At the PBEsol level, PtNiAl3 (P3m1, no. 156) shows a lattice constant a of 4.109 Å, a unit-cell edge length c of 5.040 Å, a ρ_calc of 7.544 g/cm^3, a ⟨dNN⟩ of 2.472 Å, a minimum distance from Pt to its nearest neighbors of 2.501 Å and a longest Pt–neighbour distance in the first coordination sphere of 2.832 Å. At the r²SCAN level, α-Ta shows a volume of 18 Å³/atom. Measurements on it find a volume of 18.01 Å³/atom (diffraction). According to PBEsol, BaHgSe2 (R-3m) has a directionally averaged hole effective mass (harmonic mean) of 0.708 m₀, an elastic tensor component C11 of 24.02 GPa, an elastic tensor component C12 of 18.99 GPa, an elastic tensor component C13 of 21.80 GPa, an elastic tensor component C33 of 55.55 GPa and an elastic tensor component C44 of 1.20 GPa. At the LDA level, Ga3P2As (P3m1) (+2.25% uniaxial strain along [0001]) shows a lattice constant a of 3.846 Å, a unit-cell edge length c of 9.673 Å, a ρ_calc of 4.637 g/cm^3, a ⟨dNN⟩ of 2.365 Å, a minimum distance from As to its nearest neighbors of 2.395 Å and a longest As–neighbour distance in the first coordination sphere of 2.455 Å. According to revPBE, a nanosheet of BiSbSe3 has a calculated electronic band gap of 0.7 eV. According to r²SCAN, HfTiSi4 (Amm2, no. 38) ((010) in-plane biaxial strain of -3.6%) has a density of states N(E) averaged over approximately EF ± 0.2 eV of 0.242 states/eV per atom. At the PBE+U level, Mn2PCl (R-3m, no. 166) shows a net magnetic moment μ of 0.0 μB/atom. According to PBEsol, GaAlNAs (P3m1, no. 156) ((0001) in-plane biaxial strain of +1.6%) has a relative change in the (0001) interplanar spacing of -0.899 %. According to GW (G₀W₀@PBE), ScNbO4 (P-4m2, no. 115) has a calculated lowest direct bandgap of 3.104 eV. Experimentally, ScNbO4 (monoclinic wolframite-type, P2/c) has a band gap of 4.8 eV (powder, UV-vis diffuse reflectance). According to r²SCAN, Hf3SiO8 (Cmmm) (Pmmn order) has a calculated electronic band gap of 3.4 eV. According to r²SCAN, K3LaBr6 (Fm-3m) has a volume of 43 Å³/atom. According to rigid-ion Morse (force field), TiSiO4 (F-43m) (started as F-43m) has a lowest optical-branch frequency at the BZ center (negative for an imaginary mode) of 80.54 cm-1.